Q: What does PET-OMat-S (machine-learned potential) give for tetragonal rutile SnO₂ (+3% (001) biaxial strain)?
A: The average volume per atom is 13.2 Å³/atom.
In the lab, unstrained SnO2 (P42/mnm) shows a volume of 11.92 Å³/atom (diffraction).

Q: What does LDA give for hexagonal PtSTe [#186]?
A: The average volume per atom is 20.1 Å³/atom.

Task: estimate the PET-OMat-S (machine-learned potential) result for orthorhombic MgSiN₂ (+1.6% (001) biaxial strain).
Answer: average volume per atom 11.1 Å³/atom

Task: estimate the BLYP result for zinc-blende ScN.
Answer: average volume per atom 15.1 Å³/atom
Measurements on ScN (Fm-3m) find a volume of 10.94 Å³/atom (diffraction).

Task: estimate the SevenNet-l3i5 (machine-learned potential) result for tetragonal ordered Ta₀.₇₅Nb₀.₂₅Ru [#139] (under an applied pressure of 16 GPa).
Answer: average volume per atom 15.2 Å³/atom

Q: What does GFN1-xTB (tight binding) give for monoclinic ordered Ge₀.₁Si₀.₉ [#8] (under an applied pressure of 3 GPa)?
A: The average volume per atom is 21.5 Å³/atom.

Q: What does MACE-MPA-0 (machine-learned potential) give for trigonal ordered Mg₀.₅Zn₀.₅Te [#156]?
A: The average volume per atom is 32.3 Å³/atom.

Q: What does r²SCAN give for cubic NiAs₂?
A: The average volume per atom is 15.8 Å³/atom.
In experiments on it, the volume is 16.01 Å³/atom (diffraction).

Q: What does PBE+D3(BJ) give for beta-GaS [#194]?
A: The average volume per atom is 21.6 Å³/atom.
In experiments on GaS (P63/mmc), the volume is 21.57 Å³/atom (diffraction).

Task: estimate the PET-OMAD-S (machine-learned potential) result for SnSi6Ge7 [C2] (+1% biaxial strain in the (100) plane).
Answer: average volume per atom 22.3 Å³/atom

Q: What does PET-OMat-S (machine-learned potential) give for La3TiAl2O9 [P4/mmm] (+1% biaxial strain in the (001) plane)?
A: The average volume per atom is 11.7 Å³/atom.

Q: What does PW91 give for orthorhombic TiGeO₄ [#65] (+1% (100) biaxial strain)?
A: The average volume per atom is 10.4 Å³/atom.

Q: What does PBE+U give for triclinic KTl₂MnF₆ [#2]?
A: The average volume per atom is 18.7 Å³/atom.

Task: estimate the SevenNet-l3i5 (machine-learned potential) result for tetragonal ordered Sn₀.₂Si₀.₃Ge₀.₅ [#119] (-0.8% uniaxial strain parallel to [110]).
Answer: average volume per atom 24.5 Å³/atom

Q: What does GFN1-xTB (tight binding) give for hexagonal ordered W₀.₇₅Mo₀.₂₅S₂ [#187] (-1.5% (0001) biaxial strain)?
A: The average volume per atom is 16.7 Å³/atom.

Q: What does rigid-ion Morse (force field) give for hexagonal ordered Ge₀.₅Si₀.₅O₂ [#186]?
A: The average volume per atom is 18.9 Å³/atom.

Q: What does r²SCAN give for triclinic ordered Mg₀.₇₅Cd₀.₂₅Ge₀.₅Si₀.₅N₂ [#1]?
A: The average volume per atom is 11.5 Å³/atom.

Q: What does LDA give for monoclinic ordered AlP₀.₂₅As₀.₇₅ [#8] (ordered Cm structure with 42% unlike-atom pairs)?
A: The average volume per atom is 21.7 Å³/atom.

Q: What does PBEsol give for hexagonal ZrWN₂ [#187]?
A: The average volume per atom is 10.9 Å³/atom.

Task: estimate the PBE result for tetragonal ordered Sn₀.₂₅Si₀.₂₅Ge₀.₅ [#115] (+3.6% uniaxial strain parallel to [001]).
Answer: average volume per atom 26.2 Å³/atom

Task: estimate the MACE-MPA-0 (machine-learned potential) result for hexagonal AgAuSc₂O₄ [#187].
Answer: average volume per atom 14.3 Å³/atom

Q: What does PET-OMat-S (machine-learned potential) give for orthorhombic V₁₂AlSn₃ [#47] (+0.75% (100) biaxial strain)?
A: The average volume per atom is 15.0 Å³/atom.

Q: What does PBEsol give for InGaO3 [R-3] (at 8 GPa)?
A: The average volume per atom is 10.8 Å³/atom.
As measured, InGaO3 (P63/mmc) at ambient pressure has a volume of 11.42 Å³/atom (diffraction).

Q: What does LDA give for rock-salt BaO?
A: The average volume per atom is 20.6 Å³/atom.